Simulation summary

Task: estimate the PBEsol result for Ag2CdGeSe4 (space group Aem2).
Answer: calculated density 5.777 g/cm3, mean distance to the closest neighbouring atom 2.470 angstrom, a 8.434 angstrom, unit-cell edge length b 8.438 angstrom and c 11.58 angstrom

Task: estimate the PBEsol result for Sn3N4 (space group I-43d).
Answer: calculated density 6.680 g/cm3, mean distance to the closest neighbouring atom 2.058 angstrom, a 7.428 angstrom and smallest separation between any tin atom and another atom 2.058 angstrom
In the lab, Sn3N4 (γ, spinel, Fd-3m) shows a density of 7.42 g/cm³.

Task: estimate the PBE result for Au2CuClBr2 (space group P3m1, #156).
Answer: calculated density 8.270 g/cm3, mean distance to the closest neighbouring atom 2.728 angstrom, a 3.830 angstrom, c 10.32 angstrom and average Au-site bond length (6 nearest neighbors) 2.895 angstrom

Q: What does PBE give for V3PdHg8 (space group P4/mmm, #123)?
A: The calculated density is 12.81 g/cm3, the mean distance to the closest neighbouring atom is 2.996 angstrom, the a is 4.332 angstrom, the c is 12.88 angstrom and the average Hg-site bond length (12 nearest neighbors) is 3.065 angstrom.

Q: What does PBE give for Cs2FI (space group R-3m, #166)?
A: The calculated density is 4.083 g/cm3, the mean distance to the closest neighbouring atom is 3.351 angstrom, the a is 4.812 angstrom, the c is 25.05 angstrom and the average I-site bond length (6 nearest neighbors) is 3.791 angstrom.

Task: estimate the PBE result for BaAu2Se2 (space group I4/mmm, #139).
Answer: calculated density 9.104 g/cm3, mean distance to the closest neighbouring atom 2.942 angstrom, a 4.254 angstrom, c 13.89 angstrom and average Au-site bond length (4 nearest neighbors) 2.824 angstrom

Task: estimate the PBEsol result for Ba2SnTiO6 (space group Fm-3m) (+2% uniaxial strain along [001]).
Answer: calculated density 6.607 g/cm3, mean distance to the closest neighbouring atom 2.165 angstrom, shortest bond length from Sn to its first coordination sphere 2.073 angstrom, longest Sn–neighbour distance in the first coordination sphere 2.120 angstrom and ⟨ε⊥⟩ -0.487 %

Task: estimate the PBEsol result for AlSc4N5 (space group I4/m, #87).
Answer: calculated density 4.318 g/cm3, mean distance to the closest neighbouring atom 2.154 angstrom, a 6.938 angstrom, c 4.423 angstrom and average Al-site bond length (6 nearest neighbors) 2.155 angstrom

Task: estimate the PBEsol result for Cd5MgSe6 (space group P-3m1, #164).
Answer: calculated density 6.699 g/cm3, mean distance to the closest neighbouring atom 2.792 angstrom, a 3.954 angstrom, c 19.41 angstrom and average Mg-site bond length (6 nearest neighbors) 2.752 angstrom

Task: estimate the PBEsol result for InGaBN3 (space group Cm, #8).
Answer: calculated density 6.338 g/cm3, mean distance to the closest neighbouring atom 1.741 angstrom, a 10.21 angstrom, unit-cell edge length b 3.034 angstrom, c 4.460 angstrom and lattice angle β of the conventional cell 115.8 °

Task: estimate the PBE+D3(BJ) result for TaTe2 (tantalum ditelluride) (space group P6_3/mmc, #194).
Answer: calculated density 9.535 g/cm3, mean distance to the closest neighbouring atom 2.786 angstrom, a 3.646 angstrom, c 13.20 angstrom and average Te-site bond length (3 nearest neighbors) 2.786 angstrom
Measurements on TaTe2 (C2/m) find a density of 9.4 g/cm³.

Task: estimate the PBE result for InGaSe3 (space group R3c, #161).
Answer: calculated density 5.702 g/cm3, mean distance to the closest neighbouring atom 2.580 angstrom, a 6.808 angstrom, c 18.34 angstrom and average Se-site bond length (4 nearest neighbors) 2.735 angstrom

Task: estimate the PBEsol result for LaYO3 (lanthanum yttrium oxide) (space group P3m1, #156).
Answer: calculated density 6.262 g/cm3, mean distance to the closest neighbouring atom 2.308 angstrom, a 3.779 angstrom, c 5.913 angstrom and average Y-site bond length (4 nearest neighbors) 2.221 angstrom

Q: What does r²SCAN give for InAl2As2Bi (space group P3m1, #156)?
A: The calculated density is 5.312 g/cm3, the mean distance to the closest neighbouring atom is 2.569 angstrom, the a is 4.238 angstrom, the c is 10.61 angstrom and the average Bi-site bond length (4 nearest neighbors) is 2.772 angstrom.

Task: estimate the PBEsol result for Ge5C3 (space group P-43m, #215).
Answer: calculated density 5.742 g/cm3, mean distance to the closest neighbouring atom 2.086 angstrom, a 4.869 angstrom and average Ge-site bond length (4 nearest neighbors) 2.145 angstrom

Task: estimate the r²SCAN result for InBP2 (space group P-4m2, #115).
Answer: calculated density 4.366 g/cm3, mean distance to the closest neighbouring atom 2.223 angstrom, a 3.593 angstrom, c 11.05 angstrom and average B-site bond length (4 nearest neighbors) 2.087 angstrom

Task: estimate the PBEsol result for LiAg7 (space group Fm-3m, #225).
Answer: calculated density 9.664 g/cm3, mean distance to the closest neighbouring atom 2.850 angstrom, a 8.061 angstrom and average Ag-site bond length (12 nearest neighbors) 2.850 angstrom

Task: estimate the PBE+D3(BJ) result for 1T-hafnium diselenide.
Answer: calculated density 7.692 g/cm3, mean distance to the closest neighbouring atom 2.666 angstrom, a 3.713 angstrom, c 6.083 angstrom and average Se-site bond length (3 nearest neighbors) 2.666 angstrom
In the lab, it shows a density of 7.46 g/cm³ and a = 3.748, c = 6.159 Å (octahedral coordination).

Q: What does r²SCAN give for BaTiO3 (barium titanate) (space group Amm2, #38)?
A: The calculated density is 5.964 g/cm3, the mean distance to the closest neighbouring atom is 2.077 angstrom, the a is 3.975 angstrom, the unit-cell edge length b is 5.704 angstrom, the c is 5.728 angstrom and the smallest separation between any titanium atom and another atom is 1.871 angstrom.
Experiment gives BaTiO3 (Amm2) a = 3.99, b = 5.669, c = 5.682 Å (diffraction, on the paper's own axes). Experiment gives BaTiO3 (phase not stated) a density of 6.017 g/cm³ (annealed commercial powder, X-ray diffraction).

Q: What does LDA give for anatase-type tin dioxide?
A: The calculated density is 6.214 g/cm3, the mean distance to the closest neighbouring atom is 2.045 angstrom, the a is 3.977 angstrom, the c is 10.18 angstrom and the average Sn-site bond length (6 nearest neighbors) is 2.053 angstrom.
As measured, SnO2 (tetragonal, P42/mnm) has a density of 6.85 g/cm³ (298 K).

Task: estimate the PBE result for NbAs (space group Fm-3m).
Answer: calculated density 7.597 g/cm3, mean distance to the closest neighbouring atom 2.637 angstrom, a 5.274 angstrom and average As-site bond length (6 nearest neighbors) 2.637 angstrom
In experiments on NbAs (tetragonal, I41md), the density is 7.93 g/cm³.

Task: estimate the PBEsol result for AuLiTe4 (space group P2/c).
Answer: calculated density 7.213 g/cm3, mean distance to the closest neighbouring atom 2.698 angstrom, a 8.903 angstrom, unit-cell edge length b 4.381 angstrom, c 10.01 angstrom and lattice angle β of the conventional cell 122.6 °

Q: What does PBEsol give for ScInN2 (space group P4/mmm, #123)?
A: The calculated density is 6.563 g/cm3 and the mean distance to the closest neighbouring atom is 2.272 angstrom.

Task: estimate the PBE result for InGaAl2N4 (space group P3m1, #156).
Answer: calculated density 5.010 g/cm3, mean distance to the closest neighbouring atom 1.946 angstrom, a 3.254 angstrom, c 10.64 angstrom and average In-site bond length (4 nearest neighbors) 2.117 angstrom